Formula; Space group; System; Functional; Result; observed
In2GaAl4As7; Imm2; -; PET-OMAD-S (machine-learned potential); Θ_D (elastic) 302.0 K; -
GaBP2; P-4m2; -; r2SCAN; ΔH_f -0.3 eV atom⁻¹; -
Cr2F3Cl3; -; sheet; r2SCAN; net spin moment 0.8 μB/atom; -
TiWCP; R3m; -; WC; "average DOS within approximately ±0.2 eV of the Fermi level 0.524 states/eV per atom; ⟨v_F⟩ 3.914 10⁵ m/s"; -
θ-Al₂O₃; -; -1% uniaxial strain along [001]; PBE; mean atomic volume 10 Å³ per atom; unstrained Al2O3 (C2/m): volume = 9.37 Å³/atom (diffraction)
MoWS₂Te₂; P3m1; +2.25% shear strain between [1-100] and [11-20]; rev-vdW-DF2; "⟨d_NN⟩ 2.523 Å; minimum first-shell distance around S 2.426 Å; longest S bond length in the first coordination shell 2.448 Å"; -
Pt2Mo-type Ni₂V; Immm; +3% uniaxial strain along [100]; PBEsol; "lattice constant a 2.572 Å; cell parameter along the b axis 3.433 Å; c 7.531 Å; crystal density 8.407 g/cm3; ⟨d_NN⟩ 2.483 Å; minimum first-shell distance around V 2.487 Å"; Ni2V (Immm): a = 2.559, b = 3.549, c = 7.641 Å (diffraction, on the paper's own axes)
TaNbAsP; Imm2; -0.75% biaxial strain in the (001) plane; vdW-DF; calculated E_gap 0.0 eV; -
PtMoTe₄; P6̄m2; -; rVV10; lowest q = 0 optical phonon frequency ν_opt (minus sign if imaginary) 21.98 cm⁻¹; -
CsCl-type KI; -; +0.8% biaxial strain in the (110) plane; GW (G₀W₀@LDA); calculated E_gap 5.2 eV; unstrained KI (rocksalt, Fm-3m): band gap = 6.0 eV
LuLaN₂; P4/mmm; -; PET-OMat-S (machine-learned potential); ΔH_f -1.5 eV atom⁻¹; -
fluorite CaF₂; -; -; GW (G₀W₀@PBE); calculated E_gap 10.7 eV; band gap = 12.2 eV
MoWSe₂Te₂; P3m1; +6.75% shear strain between [11-20] and [0001]; LDA; calculated direct band gap 1.189 eV; -
ordered GaP₀.₅As₀.₅; Cm; +1.5% biaxial strain in the (001) plane; PBE; mean atomic volume 23 Å³ per atom; -
BiOF; R3̄m; -; mBJ; calculated direct band gap 4.492 eV; BiOF (P4/nmm): band gap = 3.4 eV
PbLa₄Sb₂; I4̄2d; +2.4% biaxial strain in the (001) plane; SevenNet-0 (machine-learned potential); "strain energy 9.520 meV/atom; mean in-plane normal stress in the tension-positive convention 1.824 GPa"; -